Computed values

When Ni₃Fe₅ (Cmmm) is calculated with SevenNet-0 (machine-learned potential), the bulk modulus is 179 GPa.
When FePd₃ (Pmmn) is calculated with MACE-MPA-0 (machine-learned potential), the bulk modulus is 165 GPa. In the lab, FePd3 (atomically ordered cubic (Cu3Au type), Pm-3m) shows a bulk modulus of 183 GPa (high-pressure powder neutron diffraction).
When CuSc (Pm-3m) (on the lattice of ScAg) is calculated with SevenNet-0 (machine-learned potential), the bulk modulus is 43 GPa.
When Al₅InP₃As₃ (Cm) is calculated with GFN1-xTB (tight binding), the bulk modulus is 65 GPa.